Calculations on Mn3Sn (I4/mmm) with PBE yield a density of states within about 0.2 eV of the Fermi level of 0.604 states/eV per atom, a mean Fermi velocity of 2.623 10⁵ m/s, a spin polarisation near the Fermi level of -67.21 % and a largest spin moment on one atom of 3.267 μB. As measured, Mn3Sn (P63/mmc) has an ordered moment of 2.54 μB (single crystal, for Mn, single-crystal neutron diffraction at 300 K). With PBEsol, we obtain for Mo5N8W3 (#164) (pressure: 12 GPa) a density of states within about 0.4 eV of the Fermi level of 0.358 states/eV per atom. Calculations on TaNb4CrN6 (P3m1) (+0.8% uniaxial strain along [11-20]) with vdW-DF-cx yield a volume of 10 Å³/atom. With r²SCAN, we obtain for CLi6Se (#187) (pressure: 12 GPa) a density of states within about 0.2 eV of the Fermi level of 0.089 states/eV per atom. Calculations on delta-O5V2 with BLYP yield a volume of 11 Å³/atom. In experiments on O5V2 (Pmmn), the volume is 12.80 Å³/atom (292 K, diffraction). Calculations on AsB2GaSb2 (#44) with PBE yield a mean electron effective mass of 0.30 m_e. With vdW-DF-C09, we obtain for BaPtP (P213) (-1.5% uniaxial strain along [111]) a calculated band gap of 0.0 eV. Experiment gives unstrained BaPtP (P213) a band gap of 0 eV (a metal, no gap). Calculations on CeS (Fm-3m) (on the lattice of LaS) with r²SCAN yield a largest spin moment on one atom of 1.065 μB, a Poisson's ratio (Hill average) of 0.243, a longitudinal speed of sound in a polycrystal of 4.565 km/s, a transverse speed of sound in a polycrystal of 2.659 km/s and an elastic Debye temperature of 298.3 K. In experiments on unstrained CeS (Fm-3m), the ordered moment is 0.57 μB (for Ce, at a low temperature).